Calculated properties

Task: estimate the mBEEF result for Y3AuCu2 (P4/mmm).
Answer: volume per atom 22 A^3/atom

Q: What does HISS give for Hf2CuIn (P4/mmm)?
A: The density of states N(E) averaged over approximately EF ± 0.2 eV is 0.395 states/eV per atom, the average band velocity magnitude at EF is 3.194 10⁵ m/s, the Hill shear modulus is 39.11 GPa, the polycrystalline Young's modulus (Hill) is 105.8 GPa, the elastic stiffness constant C11 is 159.3 GPa and the elastic stiffness constant C12 is 88.60 GPa.

Q: What does HSE give for CdZn3Se3Te (R3m)?
A: The computed Eg is 1.4 eV.

Experiment gives unstrained RuB2 (Pmmn) a volume of 8.97 Å³/atom (diffraction).
Q: What does HSE give for ReB2-type RuB2 (P63/mmc) (-1% uniaxial strain along [0001])?
A: The volume per atom is 9 A^3/atom.